Calculated properties

When unstrained Si3N4 (P63/m) is measured, the volume is 10.39 Å³/atom (200 K, diffraction). willemite-II Si3N4 (I-43d) (+3% uniaxial strain along [001]) was studied in PBE+D3(BJ), where its V/N equals 9.7 Å^3/atom.
Experiment gives Cu (Fm-3m) a volume of 11.81 Å³/atom (diffraction). Cu (Fm-3m) was studied in PBEsol, where its V/N equals 11.5 Å^3/atom.
Measurements on PtSe2 (P-3m1) find a volume of 20.18 Å³/atom (diffraction). Within PBE+D3(BJ), 1T-PtSe₂ (P3̄m1, trigonal) is found to have a V/N of 19.8 Å^3/atom.
Within PET-OMAD-S (machine-learned potential), In5P3AsSb (R3m) is found to have a V/N of 27.6 Å^3/atom.